DFT results

zinc-blende CdS [F-43m] was studied in revPBE+D3, where its formation energy per atom equals -0.62 eV atom⁻¹. When it is measured, the formation enthalpy is -148 kJ/mol (give or take 0.022, at 298 K, by oxide melt solution calorimetry).

Within r2SCANh, NaCl-type sodium bromide is found to have a formation energy per atom of -1.83 eV atom⁻¹. Measurements on it find a formation enthalpy of -361 kJ/mol (cubic, 298 K).

Within PBEsol, Ba3Bi2O9Te [P-3c1] is found to have a formation energy per atom of -2.00 eV atom⁻¹.

Hg2Pt [P4/mmm] was studied in revTPSS, where its formation energy per atom equals -0.08 eV atom⁻¹. Experimentally, Hg2Pt (P4/mmm) has a formation enthalpy of -5.5 kcal/mol.